DFT results

formula, space group, system, functional, remark, result, experiment
gallium(II) telluride (GaTe), #166, -, HSE06, -, calculated min. direct gap 1.24 eV; calculated band gap with SOC 0.69 eV, "GaTe (P63/mmc): smallest direct gap 1.45 eV (film, optical transmission); GaTe (layered, C2/m): band gap 1.8 eV (0 K)"
Sr2TeSe, #166, -, "the study of doping limits (r²SCAN+rVV10, against HSE06's band edges)", -, E_pin(p-type) − E_VBM -0.49 eV; E_CBM − E_pin for n-type doping -1.36 eV; larger of the n-type and p-type doping limits -0.49 eV, -
TiVP3O12, #148, -, r²SCAN+U+rVV10, -, V/N 12.7 Å3/atom, -
TaCuS2, #156, NSP calculation, r2SCAN, -, E_form -0.66 eV/atom, -
Sr3Sc4O9, R3, (01-15) surface, r2SCAN, -, surface energy γ 1.19 J/m^2, -
V2U2AuCsO12, #7, -, r2SCAN, -, theoretical density 5.66 g cm⁻³; atomisation energy per atom 5.91 eV/atom, -
β-gallium(III) oxide, #12, -, HSE06, -, calculated min. direct gap 4.17 eV; theoretical density 5.91 g cm⁻³; energy relative to the most stable decomposition products -315 meV per atom, "smallest direct gap 4.9 eV (β, ARPES), density 5.88 g/cm³ (beta)"
NaAgBeSiS4, I-4, -, r2SCAN, -, E_form -0.91 eV/atom, -
FeNiMg6O8, #123, -, r²SCAN+U, -, shear modulus μ 119 GPa; modulus of elasticity 291 GPa, -
(001) Ba8O15 surface, #12, -, r2SCAN, -, VBM depth below vacuum 4.48 eV, -
Mg2Y, #63, -, r2SCAN, the magnetic order is undecided, net magnetic moment μ 0.07 μB per atom, -
Ga3ZnON3, #1, -, G0W0@r²SCAN (with r²SCAN's spin-orbit coupling added), -, "calculated min. direct gap (G0W0, incl. SOC) 2.92 eV; calculated ΔE_g (direct minus fundamental, SOC-corrected G0W0) 0.00 eV", -